Computed values

Task: estimate the HSE06 hybrid DFT result for the (001) surface of avogadrite (KBF4) [Pnma] (10.5 Å film).
Answer: ionisation energy 10.45 eV

Task: estimate the r2SCAN meta-GGA result for the (110) surface of zinc-blende InP [F-43m] (18.7 Å film).
Answer: ionisation energy 5.40 eV
In experiments on it, the ionisation energy is 5.69 eV ((110) face, photoelectric threshold).

Q: What does HSE03 give for the (010) face of Zn₂HgSe₃ [Cc, No. 9] (6.2 Å film)?
A: The ionisation energy is 5.99 eV.

Task: estimate the BLYP+D3(BJ) result for a (100) film of KAuBr3 (about 11 Å thick (on the ordered crystal's own axes), with Cl for the outermost Br).
Answer: ionisation energy 5.24 eV